Q: What does HSE06 give for FePt5 (Cmmm) (remark: without LO-TO splitting)?
A: The top optical phonon is 205 cm-1.

Task: estimate the HSE06 result for MoPt<sub>3</sub>Zn<sub>2</sub> (P4/mmm) (remark: without LO-TO splitting).
Answer: top optical phonon 233 cm-1

Task: estimate the PBEsol result for BePbSb<sub>2</sub> (I-42d) (+2% (100) biaxial strain) (remark: without LO-TO splitting).
Answer: top optical phonon 472 cm-1

Task: estimate the PET-OMat-S (machine-learned potential) result for MgYScPt<sub>2</sub> (I-4m2) (remark: without LO-TO splitting).
Answer: top optical phonon 334 cm-1

Q: What does HSE06 give for SrPbP (P4/nmm) (remark: without LO-TO splitting)?
A: The top optical phonon is 330 cm-1.

Q: What does PBEsol give for PdAu<sub>2</sub>Zn<sub>2</sub> (R-3m) (remark: without LO-TO splitting)?
A: The top optical phonon is 186 cm-1.

Q: What does PET-OMat-S (machine-learned potential) give for Cu2HgTiSe4 (I-42m) (remark: without LO-TO splitting)?
A: The top optical phonon is 312 cm-1.

Task: estimate the r2SCAN result for Zr<sub>2</sub>N<sub>2</sub>Te (P6<sub>3</sub>/mmc) (at 5 GPa) (remark: without LO-TO splitting).
Answer: top optical phonon 614 cm-1

Task: estimate the r2SCAN result for Os<sub>2</sub>B<sub>3</sub> (P6<sub>3</sub>/mmc) (remark: without LO-TO splitting).
Answer: top optical phonon 749 cm-1

Task: estimate the r2SCAN result for Nb<sub>5</sub>Ag (Cmmm) ([100] axis strained uniaxially by -1.5%) (remark: without LO-TO splitting).
Answer: top optical phonon 230 cm-1

Q: What does PBEsol give for ScMnAsO (P4/nmm) (+0.5% (001) biaxial strain) (remark: without LO-TO splitting)?
A: The top optical phonon is 548 cm-1.

Q: What does HSE06 give for rutile germanium oxide (remark: without LO-TO splitting)?
A: The top optical phonon is 866 cm-1.
Measurements on it find a highest zone-centre phonon of 870 cm⁻¹ (rutile, B2g Raman).

Task: estimate the HSE06 result for Ni<sub>2</sub>AuGa (P4/mmm) (+2.4% (001) biaxial strain) (remark: without LO-TO splitting).
Answer: top optical phonon 233 cm-1

Task: estimate the HSE06 result for ordered ZrW<sub>0.5</sub>Mo<sub>1.5</sub> (R-3m) (remark: without LO-TO splitting).
Answer: top optical phonon 317 cm-1

Task: estimate the PBEsol result for AlGa<sub>3</sub>N<sub>3</sub>P (Cm) (remark: without LO-TO splitting).
Answer: top optical phonon 599 cm-1

Q: What does PET-MAD-S 1.6+D3(BJ) (machine-learned potential) give for β-lead(IV) oxide (P4<sub>2</sub>/mnm) (+0.5% (110) biaxial strain) (remark: without LO-TO splitting)?
A: The top optical phonon is 640 cm-1.
In experiments on unstrained PbO2 (P42/mnm), the highest zone-centre phonon is 653 cm⁻¹ (Raman).

Q: What does optPBE-vdW give for TeSe<sub>2</sub> (C2/m) ([001] axis strained uniaxially by +2%) (remark: without LO-TO splitting)?
A: The top optical phonon is 185 cm-1.

Task: estimate the PBEsol result for Rh<sub>7</sub>Ga (Fm-3m) (remark: without LO-TO splitting).
Answer: top optical phonon 270 cm-1

Task: estimate the MACE-MPA-0 (machine-learned potential) result for TaMo<sub>8</sub> (I4/mmm) (shear strain of +2.25% between the [001] and [100] directions) (remark: without LO-TO splitting).
Answer: top optical phonon 258 cm-1

Task: estimate the r2SCAN result for CsKScInCl<sub>6</sub> (R3) (remark: without LO-TO splitting).
Answer: top optical phonon 276 cm-1

Q: What does MACE-MPA-0 (machine-learned potential) give for Ta<sub>3</sub>NbVN<sub>5</sub> (P3m1) (remark: without LO-TO splitting)?
A: The top optical phonon is 551 cm-1.

Task: estimate the PBEsol result for MgLa<sub>2</sub>SnO<sub>6</sub> (R-3) ([0001] axis strained uniaxially by +0.8%) (remark: without LO-TO splitting).
Answer: top optical phonon 661 cm-1
Experimentally, unstrained MgLa2SnO6 (P21/c) has a highest zone-centre phonon of 668.6 cm⁻¹ (powder, Raman).

Q: What does PBEsol give for ordered Ir<sub>3</sub>Si<sub>0.5</sub>Ge<sub>0.5</sub> (I-42m) (remark: without LO-TO splitting)?
A: The top optical phonon is 418 cm-1.

Q: What does PBEsol give for AlRhF6 (R-3) (remark: without LO-TO splitting)?
A: The top optical phonon is 645 cm-1.

Q: What does HSE06 give for HfTiMoAg (P4mm) (remark: without LO-TO splitting)?
A: The top optical phonon is 289 cm-1.

Task: estimate the SevenNet-l3i5+D3(BJ) (machine-learned potential) result for Ag<sub>2</sub>CdSiSe<sub>4</sub> (I-42m) ([001] axis strained uniaxially by +0.5%) (remark: without LO-TO splitting).
Answer: top optical phonon 409 cm-1

Task: estimate the PBEsol result for orthorhombic NiGe (Pnma) (+1% uniaxial strain along [001]) (remark: without LO-TO splitting).
Answer: top optical phonon 278 cm-1

Q: What does r2SCAN give for ordered Cd<sub>0.25</sub>Hg<sub>0.5</sub>Zn<sub>0.25</sub>Te<sub>0.25</sub>S<sub>0.75</sub> (Amm2) (remark: without LO-TO splitting)?
A: The top optical phonon is 286 cm-1.

Q: What does HSE06 give for ordered Sc<sub>0.2</sub>Ga<sub>0.4</sub>Al<sub>0.4</sub>N (R3m) (-1% (0001) biaxial strain) (remark: without LO-TO splitting)?
A: The top optical phonon is 825 cm-1.

Q: What does r2SCAN give for lanthanum orthoantimonate (LaSbO<sub>4</sub>) (C2/c) (remark: without LO-TO splitting)?
A: The top optical phonon is 715 cm-1.

Task: estimate the PBEsol result for SrZn<sub>3</sub> (R-3m) (remark: without LO-TO splitting).
Answer: top optical phonon 202 cm-1

Task: estimate the HSE06 result for wolframite-type nickel(II) molybdate (+1% (010) biaxial strain) (remark: not the ground state; without LO-TO splitting).
Answer: top optical phonon 890 cm-1
In experiments on unstrained NiMoO4 (P2/c), the highest zone-centre phonon is 852 cm⁻¹ (polycrystal, 295 K, Raman spectroscopy).